Simulation summary

With r²SCAN-L, we obtain for orthorhombic CoTi<sub>3</sub> (Immm, no. 71) a mean atomic volume of 14.8 Å^3/atom.

Calculations on MnCo2CuN (P4/mmm) with PET-OMat-S (machine-learned potential) yield a mean atomic volume of 10.3 Å^3/atom.

With GGA-PBEsol, we obtain for monoclinic In<sub>3</sub>P<sub>2</sub>Sb (Cm, no. 8) a mean atomic volume of 28.2 Å^3/atom.

Calculations on Co2Ni2Ga3Hg (Fmmm) with r²SCAN yield a mean atomic volume of 12.9 Å^3/atom.

Experimentally, BaTiO3 (P4mm) has a volume of 12.86 Å³/atom (diffraction). With SOGGA, we obtain for tetragonal BaTiO3 (P4mm) a mean atomic volume of 12.5 Å^3/atom.

With HSE, we obtain for tetragonal CaS<sub>3</sub>Sn<sub>2</sub> (I4/mmm, no. 139) a mean atomic volume of 24.2 Å^3/atom.

With HSE, we obtain for tetragonal Pt<sub>3</sub>WZn<sub>2</sub> (P4/mmm, no. 123) a mean atomic volume of 14.6 Å^3/atom.

Calculations on orthorhombic ordered Ba₀.₅Sr₀.₅FeRhP₂ (C222) with optPBE-vdW yield a mean atomic volume of 18.6 Å^3/atom.

With HSE, we obtain for monoclinic Ag<sub>2</sub>CdGeSe<sub>2</sub>Te<sub>2</sub> (C2, no. 5) a mean atomic volume of 29.4 Å^3/atom.

Calculations on orthorhombic ordered Cd<sub>0.6</sub>Hg<sub>0.4</sub>S<sub>0.8</sub>Te<sub>0.2</sub> (Imm2, no. 44) (at 2 GPa) with r²SCAN+D4 yield a mean atomic volume of 26.2 Å^3/atom.

In the lab, unstrained InNbO4 (P2/c) shows a volume of 11.96 Å³/atom (diffraction). With rMS-RPBEl, we obtain for InNbO4 (Pnc2) (+1.2% biaxial strain in the (001) plane) a mean atomic volume of 12.7 Å^3/atom.

With GGA-PBEsol, we obtain for Li2CaSi (F-43m) a mean atomic volume of 19.3 Å^3/atom.

Calculations on tetragonal BeCdGeO<sub>4</sub> (I-4, no. 82) with GGA-PBEsol yield a mean atomic volume of 12.0 Å^3/atom.

With EAM (force field), we obtain for tetragonal Co<sub>5</sub>Ni<sub>2</sub>Pt (I4/mmm, no. 139) a mean atomic volume of 11.3 Å^3/atom.

With PET-OMAD-S (machine-learned potential), we obtain for monoclinic ordered Ga<sub>0.25</sub>In<sub>0.75</sub>As (P2/m, no. 10) (at 1.5 GPa) a mean atomic volume of 21.6 Å^3/atom.

Calculations on orthorhombic aluminum monotelluride (AlTe) (Fmm2, no. 42) with rev-vdW-DF2 yield a mean atomic volume of 31.8 Å^3/atom.